Computed values

Crystal  Symmetry  Functional  Remark  Formation enthalpy [eV/atom]  measured
Nb2Co2GaP  I-42d  TM  doubtful: it includes the strain energy of another functional's geometry  -0.57  -
AgSn  Pm-3m  TPSS  -  0.04  -
CsCl-type LaSb  -  GGA-PBEsol  -  -1.03  LaSb (Fm-3m): formation enthalpy -261.1 kJ/mol (300 K, direct-reaction isoperibol calorimetry)
Au2LiSb  P4/mmm  SCAN  doubtful: it includes the strain energy of another functional's geometry  -0.30  -